Calculated properties

Pd-Pt-Ag compound Pd<sub>5</sub>PtAg<sub>2</sub> (P2/m, No. 10) by DFT-LDA => average DOS within approximately ±0.4 eV of the Fermi level 1.290 states/eV per atom
Ta-Pd compound TaPd<sub>5</sub> (P2/m, No. 10) by hybrid DFT (HSE06) => theoretical band-gap energy 0.00 eV
barium strontium magnesium antimonide BaSr<sub>3</sub>Mg<sub>2</sub>Sb<sub>4</sub> (Cm, No. 8) by MACE-MPA-0 (machine-learned potential) => bulk modulus 30 GPa
Pd-Au-Sn compound PdAuSn<sub>4</sub> (P4/mmm, No. 123) by DFT (PBEsol) => volume 23.6 Å³ per atom
PdCo8 (I4/mmm) by DFT (PBEsol) => bulk modulus 232 GPa
strontium titanium oxide SrTiO<sub>3</sub> (R-3c, No. 167) by DFT (r2SCAN) => theoretical band-gap energy 2.32 eV; vs experiment: SrTiO3 (perovskite, Pm-3m): band gap 3.25 eV (indirect)
V-Rh compound VRh (Cmmm, No. 65), (100) plane strained biaxially by +4.5%, remaining dimensions unchanged by DFT (r2SCAN) => softest optical mode frequency at q = 0 (negative if unstable) 119.0 cm^-1
SnTe (R-3m) by r²SCAN+rVV10 => softest optical mode frequency at q = 0 (negative if unstable) 51.83 cm^-1
HgCu2S2Te (P3m1) by DFT (PBEsol) => E<sub>f</sub> -0.10 eV/atom
TiHfGe<sub>2</sub>O<sub>8</sub> (Pmmm, No. 47) by DFT (PBEsol) => softest optical mode frequency at q = 0 (negative if unstable) -81.89 cm^-1
lanthanum yttrium scandium antimonide LaY<sub>3</sub>Sc<sub>4</sub>Sb<sub>4</sub> (I4mm, No. 107) by DFT (r2SCAN) => volume 26.5 Å³ per atom
GaCsS<sub>2</sub>-mC16 by DFT-LDA => theoretical band-gap energy 2.87 eV
gallium indium nitride Ga<sub>5</sub>InN<sub>6</sub> (P3m1, No. 156) by AM05 => theoretical band-gap energy 0.74 eV
tin germanide SnGe<sub>7</sub> (I-42m, No. 121) by DFT (PBEsol) => volume 24.2 Å³ per atom
MgLaAg2 (R-3m) by DFT (r2SCAN) => E<sub>f</sub> -0.27 eV/atom
Sr-Co-In compound SrCo<sub>2</sub>In<sub>2</sub> (I4/mmm, No. 139) by r²SCAN+SOC => average DOS within approximately ±0.2 eV of the Fermi level 0.743 states/eV per atom
tantalum oxide Ta<sub>2</sub>O<sub>5</sub> (Pmmn, No. 59), under 20 GPa by PET-OMat-S (machine-learned potential) => volume 13.1 Å³ per atom; vs experiment: Ta2O5 (Pmmm) at ambient pressure: volume 12.73 Å³/atom (diffraction)
cobalt gallium germanide Co<sub>3</sub>Ga<sub>2</sub>Ge (Cmmm, No. 65), +1.2% [100]/[001] shear strain by MACE-MPA-0 (machine-learned potential) => softest optical mode frequency at q = 0 (negative if unstable) 104.2 cm^-1
Ba-Ag-Au-Zn compound BaAg<sub>2</sub>AuZn (I4mm, No. 107) by PET-MAD-S 1.6 (machine-learned potential) (remark: without LO-TO splitting) => highest Γ-point phonon frequency 172 cm^-1
Mo7Ag (P4/mmm) by hybrid DFT (HSE06) (remark: doubtful: it includes the strain energy of another functional's geometry) => E<sub>f</sub> 0.32 eV/atom
Ba-Au compound Ba<sub>2</sub>Au (I4/mmm, No. 139) by rev-vdW-DF2 => theoretical band-gap energy 0.00 eV
lanthanum chromium nickel oxide La<sub>2</sub>CrNiO<sub>6</sub> (R-3, No. 148) by DFT (PBEsol) => softest optical mode frequency at q = 0 (negative if unstable) 53.19 cm^-1
barium ruthenium arsenide BaRuAs (P4/nmm, No. 129) by WC (remark: doubtful: it relaxed to a cell whose proportions differ from the given one's by over 8%) => average DOS within approximately ±0.2 eV of the Fermi level 0.779 states/eV per atom
tin silicide SnSi<sub>7</sub> (R3, No. 146) by DFT (PBEsol) => volume 19.3 Å³ per atom